Q: What does PET-OMAD-S (machine-learned potential) give for tantalum diphosphide (C2/m) (remark: without LO-TO splitting)?
A: The maximum zone-center phonon frequency (no LO-TO splitting) is 420 cm⁻¹.

Q: What does SevenNet-0 (machine-learned potential) give for δ-titanium(III) nitride (ε_[110] = -1.2%, uniaxial) (remark: without LO-TO splitting)?
A: The maximum zone-center phonon frequency (no LO-TO splitting) is 509 cm⁻¹.

Task: estimate the SevenNet-0 (machine-learned potential) result for CHfNTi (P4/mmm) (remark: without LO-TO splitting).
Answer: maximum zone-center phonon frequency (no LO-TO splitting) 602 cm⁻¹

Q: What does PET-OMat-S (machine-learned potential) give for the magnesium sulfide Mg3S2 (R32) (remark: without LO-TO splitting)?
A: The maximum zone-center phonon frequency (no LO-TO splitting) is 283 cm⁻¹.

Task: estimate the r2SCAN result for ordered MoAs0.5P0.5 (P-6m2) (remark: without LO-TO splitting).
Answer: maximum zone-center phonon frequency (no LO-TO splitting) 415 cm⁻¹

Task: estimate the PBEsol result for B2 MgAg (Pm-3m) (remark: without LO-TO splitting).
Answer: maximum zone-center phonon frequency (no LO-TO splitting) 210 cm⁻¹

Task: estimate the PET-OMAD-S (machine-learned potential) result for zinc germanium dinitride (R-3m) (remark: without LO-TO splitting).
Answer: maximum zone-center phonon frequency (no LO-TO splitting) 618 cm⁻¹
Measurements on ZnGeN2 (Pna21) find a highest zone-centre phonon of 785.9 cm⁻¹ (single crystal, polarized micro-Raman).

Task: estimate the PET-OMat-S (machine-learned potential) result for NbMoRhAl intermetallic (P4mm) (remark: without LO-TO splitting).
Answer: maximum zone-center phonon frequency (no LO-TO splitting) 314 cm⁻¹

Task: estimate the r2SCAN result for CNNbTi (P3m1) (remark: without LO-TO splitting).
Answer: maximum zone-center phonon frequency (no LO-TO splitting) 609 cm⁻¹

Task: estimate the PBE result for Sc2C (P-3m1) (on the lattice of Ta2C) (remark: without LO-TO splitting).
Answer: maximum zone-center phonon frequency (no LO-TO splitting) 550 cm⁻¹

Task: estimate the PET-OMat-S (machine-learned potential) result for AlB2-type titanium diboride (remark: without LO-TO splitting).
Answer: maximum zone-center phonon frequency (no LO-TO splitting) 884 cm⁻¹

Q: What does PBEsol give for half-Heusler NiSiTi (ε_[001] = -1.2%, uniaxial) (remark: without LO-TO splitting)?
A: The maximum zone-center phonon frequency (no LO-TO splitting) is 359 cm⁻¹.

Q: What does PBEsol give for the mercury zinc telluride Hg2ZnTe3 (P3m1) (remark: without LO-TO splitting)?
A: The maximum zone-center phonon frequency (no LO-TO splitting) is 177 cm⁻¹.

Task: estimate the PBE result for cubic dimagnesium germanide (4.5 GPa) (remark: without LO-TO splitting).
Answer: maximum zone-center phonon frequency (no LO-TO splitting) 274 cm⁻¹

Task: estimate the PBEsol result for NaPb intermetallic (P4/mmm) (remark: without LO-TO splitting).
Answer: maximum zone-center phonon frequency (no LO-TO splitting) 162 cm⁻¹

Q: What does PET-MAD-S 1.6 (machine-learned potential) give for TaSiC2 (P3m1) (remark: without LO-TO splitting)?
A: The maximum zone-center phonon frequency (no LO-TO splitting) is 775 cm⁻¹.

Q: What does PBEsol give for NbWMoNi intermetallic (F-43m) (remark: without LO-TO splitting)?
A: The maximum zone-center phonon frequency (no LO-TO splitting) is 228 cm⁻¹.

Q: What does PBEsol give for beta-BaCu2S2 (remark: without LO-TO splitting)?
A: The maximum zone-center phonon frequency (no LO-TO splitting) is 301 cm⁻¹.

Task: estimate the SevenNet-l3i5 (machine-learned potential) result for sphalerite zinc telluride (+0.8% biaxial strain parallel to (001)) (remark: without LO-TO splitting).
Answer: maximum zone-center phonon frequency (no LO-TO splitting) 167 cm⁻¹
In experiments on unstrained ZnTe (zinc blende, F-43m), the highest zone-centre phonon is 177 cm⁻¹ (single crystal, 300 K, off-resonance Raman).

Task: estimate the PBEsol result for AsB2Sb (R3m) (2 GPa) (remark: without LO-TO splitting).
Answer: maximum zone-center phonon frequency (no LO-TO splitting) 688 cm⁻¹

Q: What does SevenNet-l3i5 (machine-learned potential) give for ZrNbCN (P3m1) (remark: without LO-TO splitting)?
A: The maximum zone-center phonon frequency (no LO-TO splitting) is 805 cm⁻¹.

Task: estimate the PBEsol result for Cu3Au-type Cu3Pd (remark: without LO-TO splitting).
Answer: maximum zone-center phonon frequency (no LO-TO splitting) 250 cm⁻¹

Task: estimate the PBEsol result for potassium metatantalate (Pm-3m) (+0.75% biaxial strain parallel to (001)) (remark: without LO-TO splitting).
Answer: maximum zone-center phonon frequency (no LO-TO splitting) 534 cm⁻¹
Measurements on unstrained KTaO3 (Pm-3m) find a highest zone-centre phonon of 546 cm⁻¹ (single crystal, 300 K, hyper-Raman scattering).

Q: What does PBEsol give for AuCu I (remark: without LO-TO splitting)?
A: The maximum zone-center phonon frequency (no LO-TO splitting) is 207 cm⁻¹.